Calculations on Ce4N2Te2S (space group C2/m) with HSE yield a theoretical bandgap of 0.70 eV.
With r²SCAN, we obtain for ScPt4 (space group Imma) a reflectance at a wavelength of 450 nm of 57 %, a reflectance at a wavelength of 550 nm of 59 %, a reflectance at a wavelength of 633 nm of 63 % and a reflectance at a wavelength of 650 nm of 64 %.
Calculations on Zr2WSi2 (space group P4/mbm) with r²SCAN yield a mean ε2 over 800–2500 nm (interband only, no Drude term) of 37.
With r2SCAN+U, we obtain for CaMn4O8 (space group R-3m) a d ln M/d ln V of 0.37 and a K of 87.5 GPa.
Calculations on Mn5Fe(PO4)6 (space group P1) with HSE yield a theoretical bandgap of 2.01 eV.
With r²SCAN, we obtain for YIrBN (space group P4/nmm) a V_zz(N) of -1.11 ×10²¹ V/m², an asymmetry parameter of the electric field gradient at N of 0.00, an abs(C_Q) for N of 0.547 MHz and a highest ν_NQR(N) of 0.410 MHz.
With r2SCAN shifted to the HSE06 gap, we obtain for K2O2 (space group Immm) a RI at 589 nm (along a) of 1.55, a refractive index at 589 nm for light polarized along b of 1.66 and a refractive index n_c at 589 nm of 1.51.
Calculations on LiErGe (space group P-62m) with r²SCAN yield a bulk modulus B_0 of 66 GPa.
Calculations on K2U2NpS6 (space group C2/m) with r2SCAN+rVV10 yield a net magnetization of 0.33 T and a spin polarization ratio at the Fermi level of 100 %.
Calculations on La3N2Se (space group Cmcm) with HSE yield a theoretical bandgap of 0.00 eV.
With r²SCAN, we obtain for NbIr3 (space group P6_3/mmc) a V/N of 14.8 A^3/atom. Experiment gives NbIr3 (Pm-3m) a volume of 14.75 Å³/atom (diffraction).
Calculations on Y5Pd2Al4 (space group Pbam) with r²SCAN yield a number of 4d electrons per yttrium atom in filled states of 2.1, an occupied Y 4d band center relative to the Fermi level of -2.14 eV, a number of 4d electrons per palladium atom in filled states of 9.2, an occupied Pd 4d band center relative to the Fermi level of -3.77 eV, a number of 3p electrons per aluminum atom in filled states of 2.3 and an occupied Al 3p band center relative to the Fermi level of -2.02 eV.